Calculated properties

Within r2SCAN, Mo4ZrN4 in I4/m is found to have a cell volume per atom of 11.1 A^3/atom.

Mg2ZnTe3 in P63/mcm was studied in SCAN, where its calculated bandgap equals 1.26 eV.

Within r2SCAN, PNO in I212121 (+2% biaxial strain in the (010) plane) is found to have a lowest zone-center optical phonon frequency (negative if imaginary) of 212.4 cm⁻¹, a Tr(κL)/3 at 300 K of 53.15 W m⁻¹ K⁻¹ and an average κL at 300 K (isotopically pure) of 53.21 W m⁻¹ K⁻¹.

Within optB88-vdW, BaGe2O5 in C2/c (remark: doubtful) is found to have an orientationally averaged effective hole mass (harmonic average) of 2.933 m_e.

Within r2SCAN, Ni2GaSi in P4/mmm is found to have an a-axis lattice constant of 2.787 Å, a cell length c of 5.870 Å, a ρ of 7.837 g/cc and an average nearest-neighbor distance ⟨dNN⟩ of 2.411 Å.

CsYHgF6 in P312 (-1% uniaxial strain along [0001]) was studied in TM, where its cell volume per atom equals 21.7 A^3/atom.

Within r2SCAN, CaAl2SiGeO8 in P3 is found to have a highest Γ-point phonon frequency of the simulation cell of 1136 cm⁻¹ and an excess enthalpy over a mechanical mixture of P-3 CaAl2Si2O8 and P-3 CaAl2Ge2O8 of 5.104 meV atom⁻¹.

Mg2BeS3 in Cc (under +1.5% shear between [010] and [001]) was studied in PBEsol, where its strain energy equals 0.459 meV atom⁻¹ and its shear stress τ equals 0.506 GPa.

Cd3Zn4Se7 in R3m was studied in Stillinger-Weber (force field), where its lowest zone-center optical phonon frequency (negative if imaginary) equals 26.91 cm⁻¹.

Within r2SCAN, RuSi2 in Fm-3m is found to have a cell volume per atom of 14.9 A^3/atom.

Within HSE06, ordered In0.25Al0.75P0.5As0.5 in Pmm2 (fixed GaAl3P2As2 cell) is found to have a calculated bandgap of 1.95 eV.

Within r2SCAN, TaNb2Co2Mo in Cmmm (fixed TaNb2W2Mo cell) is found to have an average nearest-neighbor distance ⟨dNN⟩ of 2.741 Å and an average distance from the Co site to its 8 nearest neighbors of 2.769 Å.

Within PBEsol, ordered Ga0.4Al0.6P0.8As0.2 in Imm2 (at 4 GPa) is found to have a cell volume per atom of 19.9 A^3/atom.

Within r2SCAN, MoIr5 in Cmmm (at 12 GPa) (remark: without LO-TO splitting) is found to have a highest-frequency Γ mode without LO–TO splitting of 244 cm⁻¹.

Within PBEsol, body-centered tetragonal In (uniaxial strain ∥ [110]: +1.6%, transverse dimensions constant) is found to have a DOS within ~0.2 eV of EF of 0.424 states/eV per atom, an avg. Fermi velocity vF of 15.66 10⁵ m/s, a direction-averaged Drude plasma frequency of 10.38 eV, a product of resistivity and electron mean free path, averaged over directions of 7.450 10⁻¹⁶ Ω m², a strain energy of 1.453 meV atom⁻¹ and an applied uniaxial stress (σ > 0 for tension) of 1.006 GPa. In experiments on unstrained In (I4/mmm), the plasma energy is 10.9 eV (unrestricted Drude plus two-Lorentz fit).

Within PET-OMat-S (machine-learned potential), CaMgAu2 in P4/mmm is found to have a Hill shear modulus of 21.65 GPa, a Hill-averaged Young's modulus of 58.06 GPa, a stiffness matrix element C11 of 74.51 GPa, a stiffness matrix element C12 of 53.45 GPa, a stiffness matrix element C13 of 49.43 GPa and a stiffness matrix element C33 of 97.47 GPa.